Computed values

According to GFN1-xTB (tight binding), lonsdaleite-type Sn has a volume of 34.5 Å³/atom. In experiments on Sn (I41/amd), the volume is 27.05 Å³/atom (diffraction).
According to SevenNet-l3i5 (machine-learned potential), ScNiO3 (P4mm) (at 6 GPa) has a volume of 10.4 Å³/atom.
According to r²SCAN, ordered AlAs0.25Sb0.75 (#215) has a volume of 27.7 Å³/atom.
At the PET-MAD-S 1.6 (machine-learned potential) level, Ti2SrBaO6 (#38) (-3% (001) biaxial strain) shows a volume of 12.7 Å³/atom.
According to GGA-PBE, ordered Cd0.5Hg0.5Se (#156) (under uniaxial strain of -2.4% in the [1-100] direction) has a volume of 30.1 Å³/atom.
At the GGA-PBE level, MoCoSi (P-62m) shows a volume of 12.7 Å³/atom.
According to MACE-MPA-0 (machine-learned potential), ZrSi5N8 (R-3m) has a volume of 9.4 Å³/atom.
At the rev-vdW-DF2 level, Pb3VPO8 (R3m) shows a volume of 14.1 Å³/atom.
At the GGA-PBEsol level, thiospinel Co2ZnS4 (+2.4% (110) biaxial strain) shows a volume of 15.7 Å³/atom.
According to PET-MAD-S 1.6+D3(BJ) (machine-learned potential), SnTiSe4 (#156) (+1% (0001) biaxial strain) has a volume of 24.6 Å³/atom.
At the EAM (force field) level, Fe3Pd (Pm-3m) (remark: not the ground state) shows a volume of 12.7 Å³/atom.
According to GGA-PBE, In2Al3N5 (R-3m) (+1.2% biaxial strain in the (0001) plane) has a volume of 10.5 Å³/atom.
According to PET-OMAD-S+D3(BJ) (machine-learned potential), ZrSSe (#156) has a volume of 21.5 Å³/atom.
According to GGA-PBE, ordered W0.5Mo0.5N (#156) (+3% (10-10) biaxial strain) has a volume of 12.2 Å³/atom.
According to r2SCAN+D3(BJ), MoNbS3Se (#156) (at p = 0.5 GPa) has a volume of 19.1 Å³/atom.
According to CHGNet 0.3.0 (machine-learned potential), ZnGaInO4 (#160) (-2% (0001) biaxial strain) has a volume of 11.9 Å³/atom.
According to EAM (force field), Fe2PtNi (R3m) has a volume of 12.1 Å³/atom.
According to GGA-PBEsol, Al5Cu3Ag2 (#12) has a volume of 15.0 Å³/atom.
At the LDA level, ordered CdS0.5Se0.5 (#115) shows a volume of 25.9 Å³/atom.
At the GFN1-xTB (tight binding) level, HfW3S8 (#187) shows a volume of 18.1 Å³/atom.
At the GGA-PBE level, Fe4ZrSr (#216) (NM calculation) shows a volume of 15.1 Å³/atom.
According to GGA-PBEsol, cubic perovskite SnMgO3 has a volume of 13.1 Å³/atom.
According to r²SCAN, L12 Co3Ta (#221) (at p = 3 GPa) has a volume of 11.6 Å³/atom. In the lab, Co3Ta (Pm-3m) at ambient pressure shows a volume of 12.36 Å³/atom (diffraction).
At the MACE-MPA-0 (machine-learned potential) level, Cu2CaO4 (#88) (-4.5% (001) biaxial strain) shows a volume of 10.7 Å³/atom.